Al2SSe2 (Cm) by HSEsol -> computed bandgap 2.19 eV
Ag2In3 (P-3m1) by HSE06 -> lowest ω_opt(Γ) (< 0 if imaginary) 50.44 cm⁻¹
C6K2N6RuZn (Fm-3m) by r2SCAN -> volume 18.5 A^3/atom
VWS2Se2 (Cm) by HSE06 -> DOS near E_F (about ±0.2 eV) 0.336 states/eV per atom
Sr2SiGeO6 (Fm-3m) by LDA (remark: doubtful) -> average high-frequency dielectric constant 4.284, long-wavelength refractive index n_∞ averaged over polarisation directions 2.070
AgS2Y (P3m1) by r2SCAN -> average high-frequency dielectric constant 6.204, long-wavelength refractive index n_∞ averaged over polarisation directions 2.491
ZrSiC2 (Pmn21) by HSE06 -> DOS near E_F (about ±0.2 eV) 0.119 states/eV per atom
BaCa (Fd-3m) by r2SCAN-L -> volume 50.7 A^3/atom
MgMoN2 (P6_3/mmc), (0001)-plane biaxial strain: +2% by r2SCAN -> volume 10.0 A^3/atom [experiment: unstrained MgMoN2 (P63/mmc): volume = 9.68 Å³/atom (298 K, diffraction)]
V2TiMoS8 (Pmm2) by vdW-DF2 -> total magnetic moment per atom 0.12 Bohr magnetons per atom
S4Se2Sn2Zr (Cm), biaxially strained by +1.5% in the (010) plane, cell otherwise fixed by r2SCAN+D3(BJ) -> computed smallest direct gap 1.231 eV
Ca2HfZrSb4 (P2/m) by HSE06 -> computed bandgap 0.00 eV
In2AlAsSb2 (P3m1), +2% biaxial strain in the (0001) plane by HSE06 -> volume 31.7 A^3/atom
CLiSc (F-43m) by RPA@r2SCAN -> E_form -0.38 eV per atom
CN2TiV2 (P3m1) by PET-OMat-S (machine-learned potential) -> bulk modulus K 297 GPa
CuAl4 (R-3m) by rev-vdW-DF2 -> DOS near E_F (about ±0.2 eV) 0.382 states/eV per atom